Computed values

formula & symmetry & system & observed & functional & remark & result \\
\hline
trigonal Ga₂AlAs₃ & P3m1 & - & - & SevenNet-l3i5 (machine-learned potential) & without LO-TO splitting & highest-frequency Γ mode without LO–TO splitting 338 1/cm \\
SnSiO4 & Cmmm & -1.5% biaxial strain in the (001) plane & - & DFT (PBE) & - & low-frequency dielectric constant 14.1 \\
VW2N3 & R32 & -1.2% biaxial strain in the (0001) plane & - & DFT-LDA & - & theoretical E_g 0.00 eV \\
monoclinic HfZrTi₄N₆ & C2/m & - & - & SevenNet-0 (machine-learned potential) & - & lowest optical phonon frequency at Γ (imaginary shown as negative) 103.5 1/cm \\
WMoS2Se2 & Pm & - & - & PBE+D3(BJ) & - & length of lattice vector a 5.568 Å; b-axis lattice constant 3.224 Å; lattice parameter c 6.497 Å; volumetric mass density 7.488 g/cm^3; mean nearest-neighbour distance 2.442 Å; β (conventional cell) 107.4 deg \\
hexagonal ScRuP & P6̄2m & - & - & DFT (PBE) & - & electronic density of states near the Fermi level (within about 0.2 eV) 0.326 states/eV per atom \\
Mg4CuGaO6 & P2/m & - & - & DFT (PBEsol) & - & θ_D^el 657.5 K \\
trigonal MgCdZnO₃ & P3m1 & +1.5% uniaxial strain along [1-100], other dimensions held & - & GLLB-SC & doubtful & hole effective mass m_h* harmonically averaged over directions 1.256 mₑ \\
tetragonal KAgCl₂ & P4/mmm & - & - & DFT (PBEsol) & - & bulk modulus K 33 GPa \\
tetragonal Pb₂HfSnO₆ & P4/mmm & - & - & DFT (PBE) & - & length of lattice vector a 4.156 Å; lattice parameter c 8.232 Å; volumetric mass density 9.433 g/cm^3; mean nearest-neighbour distance 2.230 Å; shortest bond length from O to its first coordination sphere 2.035 Å; maximum distance from O to its first-shell neighbors 2.081 Å \\
inverse perovskite Sc₃AlC & - & - & - & PET-OMat-S (machine-learned potential) & - & cell volume per atom 18.4 Å³/atom \\
monoclinic W₂F₅ & C2/c & on the lattice of Cr2F5 & - & DFT (PBE) & doubtful: the cells may be in different spin or electronic states, so their differences needn't come from the stated change & mean nearest-neighbour distance 2.038 Å; average distance from the W site to its first coordination shell 2.080 Å \\
WS₂ & - & 2D slab, +1.5% biaxial strain in its plane & - & DFT (PBEsol) & - & theoretical E_g 1.66 eV \\
monoclinic Zr₂TiPdSi₄ & Pm & - & - & r2SCAN meta-GGA & - & shortest bond length from Si to its first coordination sphere 2.495 Å; maximum distance from Si to its first-shell neighbors 3.380 Å \\
Tl₂AlGaSe₂Te₂ & - & 2D slab & - & SCAN & doubtful & conduction band minimum below the vacuum level 4.76 eV \\
triclinic Ba₄Hf₃ZrS₁₂ & P1̄ & -2% uniaxial strain along [001] & - & DFT (PBEsol) & - & hole effective mass m_h* harmonically averaged over directions 0.350 mₑ; strain energy per atom 3.902 meV atom⁻¹; uniaxial tensile stress (negative in compression) -2.612 GPa \\
BN & F-43m & - & formation enthalpy -266.8 kJ/mol (cubic (c-BN), 298 K, fluorine combustion calorimetry) & rev-vdW-DF2 & - & E_form -1.36 eV/atom \\
tetragonal Tl₂LiBiCl₆ & P4/mmm & on the lattice of Cs2LiBiCl6 & - & PET-OMat-S (machine-learned potential) & without LO-TO splitting & highest-frequency Γ mode without LO–TO splitting 229 1/cm \\
monoclinic Pt₄S₃Se₃Te₂ & Pm & +1.6% uniaxial strain along [010], other dimensions held & - & DFT (PBEsol) & - & mean nearest-neighbour distance 2.471 Å; shortest bond length from Pt to its first coordination sphere 2.387 Å; maximum distance from Pt to its first-shell neighbors 2.675 Å \\
Pt6Au5Zn & P-6m2 & +0.8% biaxial strain in the (10-10) plane & - & DFT (PBEsol) & - & electronic density of states near the Fermi level (within about 0.4 eV) 0.534 states/eV per atom; strain energy per atom 1.989 meV atom⁻¹; mean in-plane normal stress in the tension-positive convention 2.515 GPa \\
orthorhombic FeSb₂ & Fmmm & - & FeSb2 (Pnnm): band gap 0.03 eV (single crystal, thermally activated resistivity) & LDA (VWN) & not the ground state & theoretical E_g 0.00 eV \\
tetragonal Li₂LuCl₅ & I4/m & -2.25% uniaxial strain along [110], other dimensions held & - & WC & doubtful & hole effective mass m_h* harmonically averaged over directions 1.221 mₑ \\
monoclinic YNbO₄ & P2₁ & at 6 GPa & YNbO4 (C2/c) at ambient pressure: volume 12.36 Å³/atom (diffraction) & SevenNet-0 (machine-learned potential) & - & cell volume per atom 12.0 Å³/atom \\
trigonal Al₂PAs & P3m1 & -1.5% biaxial strain in the (11-20) plane & - & GFN1-xTB (tight binding) & - & strain energy per atom 3.844 meV atom⁻¹; mean in-plane normal stress in the tension-positive convention -1.893 GPa \\
monoclinic Ge₈S₃Se₅ & C2/m & - & - & r2SCAN meta-GGA & - & cell volume per atom 21.2 Å³/atom \\
Tl4O3 & - & sheet, +1% biaxial strain in its plane & - & vdW-DF-cx & - & conduction band minimum below the vacuum level 3.46 eV \\
1T-SnS₂ & - & at 6 GPa & - & PBE+D3(BJ) & - & cell volume per atom 19.9 Å³/atom \\
trigonal RbAu₃Se₂ & P3̄m1 & +3.6% biaxial strain in the (0001) plane & - & GW (G₀W₀@PBE) & - & theoretical E_g 2.03 eV \\
Hf₂ZrS₂Se₄ & - & 2D slab & - & DFT-LDA & doubtful & ionization energy 5.94 eV \\
hexagonal Rb₃Fe₂F₉ & P6₃/mmc & - & - & PBE+U & - & cell volume per atom 17.5 Å³/atom \\
orthorhombic Ni₂PdIn₃ & Cmmm & +1% biaxial strain in the (001) plane & - & LDA (VWN) & - & electronic density of states near the Fermi level (within about 0.2 eV) 0.522 states/eV per atom \\
BP & - & 2D slab & - & r2SCAN+rVV10 & - & ionization energy 5.26 eV \\